Within PBEsol, rock-salt SrO (space group Fm-3m) (-1.2% biaxial strain in the (110) plane) is found to have a static dielectric constant ε0 of 18.4. When unstrained SrO (Fm-3m) is measured, the static permittivity is 13.3 (273 K, dielectric measurement at 2 MHz).

Within r2SCAN, InAl3N2As2 (space group P3m1) (+1.2% shear strain between [1-100] and [11-20]) (remark: without LO-TO splitting) is found to have a maximum zone-center phonon frequency (no LO-TO splitting) of 688 cm-1.

Within PBEsol, WMoO4 (space group Imm2) is found to have a ρ_calc of 5.644 g cm⁻³, a mean NN distance of 1.887 angstrom, a cell length a of 4.062 angstrom, a lattice parameter b of 6.014 angstrom, a lattice parameter c of 8.282 angstrom and an avg. NN distance at the Mo site (5 neighbors) of 1.967 angstrom.

Within HSE06, W3Mn (space group Cmmm, no. 65) is found to have an average DOS within approximately ±0.2 eV of the Fermi level of 0.415 states/eV per atom, a spin polarisation of the electronic states near the Fermi level of 31.91 % and a largest atomic spin magnetic moment of 3.969 Bohr magnetons.

Within LDA, B2CS (space group I-42d, no. 122) is found to have a directional harmonic mean hole mass ⟨1/mh*⟩⁻¹ of 0.336 m0.

Within PBEsol, HfIn2Ga (space group I-4m2) is found to have a ΘD (elastic) of 271.8 K.

Within PBEsol, chalcopyrite-type ZnSiP2 (+1.5% (001) biaxial strain) is found to have a strain energy per atom of 3.303 meV atom⁻¹ and an average in-plane stress (σxx + σyy)/2 (tensile > 0) of 2.013 GPa.

Within PBE0-1/3, MgCd3SeTe3 (space group Pmm2, no. 25) (-2% uniaxial strain parallel to [010]) is found to have a theoretical min. direct gap of 2.841 eV.

Sc5InN6 (space group Pmmm, no. 47) was studied in r2SCAN, where its formation energy equals -1.80 eV/atom.

Within r2SCAN, Na3Pd (space group I4/mmm) is found to have a cell volume per atom of 22.8 Å3/atom.

Within PBEsol, PdPt5Ag2 (space group Immm) (-0.8% uniaxial strain along [001]) (remark: without LO-TO splitting) is found to have a maximum zone-center phonon frequency (no LO-TO splitting) of 222 cm-1.

Within r2SCAN, Sr2AsCl (space group R-3m, no. 166) (+1% (0001) biaxial strain) is found to have a lowest optical-branch frequency at the BZ center (negative for an imaginary mode) of 82.95 cm-1, an average electronic part of the relative permittivity of 5.006 and a mean long-wavelength refractive index of 2.237.

ZnRhCuSi (space group F-43m, no. 216) was studied in r²SCAN+SOC, where its average DOS within approximately ±0.2 eV of the Fermi level equals 0.379 states/eV per atom and its ⟨vF⟩ equals 7.932 10⁵ m/s.

BiMoN3 (space group Cmcm, no. 63) (-2% (001) biaxial strain) was studied in r2SCAN, where its cell volume per atom equals 14.2 Å3/atom.

Within PBEsol, TiGaSi (space group Cmcm, no. 63) (+2.4% (001) biaxial strain) is found to have an average DOS within approximately ±0.2 eV of the Fermi level of 0.513 states/eV per atom, a strain energy per atom of 11.15 meV atom⁻¹ and an average in-plane stress (σxx + σyy)/2 (tensile > 0) of 4.824 GPa.

Within PET-OMAD-S (machine-learned potential), MoRhCu4 (space group F-43m, no. 216) is found to have a cell volume per atom of 12.2 Å3/atom.

Within BEEF-vdW, CsRb3Cu2O4 (space group Amm2, no. 38) is found to have an average DOS within approximately ±0.2 eV of the Fermi level of 0.827 states/eV per atom, a spin polarisation of the electronic states near the Fermi level of -99.95 % and a largest atomic spin magnetic moment of 0.343 Bohr magnetons.

ZrRuCu2 (space group P4/mmm, no. 123) was studied in PBEsol, where its cell volume per atom equals 14.1 Å3/atom.

Nb2CuCS2 (space group P3m1, no. 156) (-0.5% (11-20) biaxial strain) was studied in r2SCAN, where its cell volume per atom equals 14.6 Å3/atom.

Within r2SCAN, Cd3Ga3Sb3SeS2 (space group Cm, no. 8) is found to have a formation energy of -0.51 eV/atom.

Ti4PdHg (space group P4/mmm) was studied in SevenNet-l3i5 (machine-learned potential), where its cell volume per atom equals 17.2 Å3/atom.

Cu2CdGeSe3S (space group P1, no. 1) was studied in r2SCAN, where its theoretical E_gap equals 0.29 eV.

Y2GaSb4 (space group P-4m2, no. 115) was studied in PBEsol, where its formation energy equals -0.67 eV/atom.

K2PdBr4 (space group I4/mmm, no. 139) was studied in PBEsol, where its cell volume per atom equals 33.2 Å3/atom. In experiments on K2PdBr4 (P4/mmm), the volume is 33.79 Å³/atom (diffraction).